Computed values

C10H8N6 (P2_1), at p = 1.5 GPa by HSE06+D3 -> volume 9.5 Å³/atom [experiment: C10H8N6 (P21) at ambient pressure: volume = 9.85 Å³/atom (296 K, diffraction)]
cubic Cl6K2Sn (Fm-3m) by DFT-PBEsol -> bulk modulus 15 GPa [experiment: bulk modulus = 14.3 GPa]